| Formula | Symmetry | Case | Theory | Remark | Result | expt. |
|---|---|---|---|---|---|---|
| ordered TiGe₀.₅Si₁.₅ | C2, monoclinic | - | DFT (PBEsol) | - | ΔHf -0.6 eV per atom | - |
| moncheite (PtTe₂) | - | (112̄0) slab, t_film = 10.1 Å | PET-MAD-S 1.6 (machine-learned potential) | - | specific surface energy 0.8 J/m2 | - |
| Sn₃SSe₅ | - | atomically thin sheet | DFT (PBEsol) | doubtful | valence band maximum below the vacuum level 6.0 eV | - |
| Te₅Se | P2, monoclinic | - | DFT (PBE) | - | Debye temperature from elastic wave velocities 150.3 K | - |
| C11b MoGe₂ | - | (001) slab, t_film = 16.4 Å | PET-OMAD-S (machine-learned potential) | - | specific surface energy 1.6 J/m2 | - |
| MnP-type NiSi | Pnma | (001) surface, 8.4 Å film | DFT (PBE) | - | specific surface energy 1.9 J/m2 | - |
| AlScO₃ | P3m1, trigonal | - | DFT-LDA | doubtful: it includes the strain energy of another functional's geometry | ΔHf -3.5 eV per atom | - |
| Bi | - | (11-20) film, about 12 Å thick, with In for the outermost Bi | DFT (PBEsol) | - | electron work function 3.8 eV | - |
| PbSnSe2Te | R3m | neutral Pb-on-Sn antisite, 35-atom cell | DFT-LDA | - | density of electronic states g(E) within roughly 0.4 eV on either side of the Fermi level 0.504 states/eV per atom | - |
| TaTe₂ | R3̄m, rhombohedral | - | PBE+D3(BJ) | - | average volume per atom 26 Å3/atom | TaTe2 (C2/m): volume 26.32 Å³/atom (diffraction) |
| LiH | R3̄m, rhombohedral | Mn_Li defect, doped at 1 in 27, biaxially strained by -2.4% in the (111) plane | HSE06 hybrid DFT | - | computed HOMO-LUMO gap 2.329 eV | - |
| hexagonal ZnTe | P6₃mc, hexagonal | (112̄0) slab, t_film = 8.7 Å | HSE06 hybrid DFT | - | computed minimum vertical band gap 2.858 eV | ZnTe (P63mc): optical gap 3.13 eV (nanostructure, 1.5 nm, (11-20) face, UV-Vis absorption) |
| cubic K₂OsBr₆ | - | - | DFT (PBEsol) | - | a-axis length 10.21 Å | a = 10.37 Å (I1_1 type, cubic) |
| BiGaCS | R3m | sheet, 3 layers | PBE+D4 | doubtful | conduction band minimum below the vacuum level 6.2 eV | - |
| Mn2STe | R3m | (11-20) surface, 8.3 Å film | DFT (PBEsol) | - | maximum local spin moment 4.764 μ_B | - |
| ordered Ga₀.₂Al₀.₈P | I4̄, tetragonal | (100) slab, t_film = 17.3 Å | DFT (PBE) | - | valence band maximum below the vacuum level 5.6 eV | - |
| MnRe₃Ni₈In₄ | Pm3̄m, cubic | - | SevenNet-l3i5 (machine-learned potential) | - | average volume per atom 14 Å3/atom | - |
| HfTi₂ | P3̄m1, trigonal | V_Ti (q = 0) defect (next to 12 Ti), 24-site supercell | DFT (PBEsol) | doubtful: the average over energy may be far from the value at the Fermi level itself, and can even change the other way | density of electronic states g(E) within roughly 0.4 eV on either side of the Fermi level 1.177 states/eV per atom | - |
| PbTe | - | (010) surface slab, slab thickness of about 8 Å | rSCAN | - | computed minimum vertical band gap 1.080 eV | - |
| fluorite-type NiSi₂ | - | (111) slab, t_film = 6.2 Å | DFT (PBE) | - | electron work function 4.5 eV | NiSi2 (Fm-3m): work function 5.03 eV |
| Ga₂O₃ | R3̄, rhombohedral | (112̄0) slab, t_film = 5.1 Å | RPBE | - | conduction band minimum below the vacuum level 4.8 eV | Ga2O3 (C2/m): electron affinity 4 eV |
| Lu₂Si₃N₄O₃ | P4̄2₁m, tetragonal | - | r2SCAN meta-GGA | - | average volume per atom 11 Å3/atom | - |
| AlB2-type ZrB2 | P6/mmm | (11-20) surface, 7.9 Å film | r2SCAN meta-GGA | - | mean NN distance 2.013 Å; film thickness measured between the outermost atomic centers 6.498 Å; minimum nearest-neighbour distance 1.719 Å | - |
| Hg | - | (101) film, about 12 Å thick | WC | - | computed bandgap 0.0 eV | - |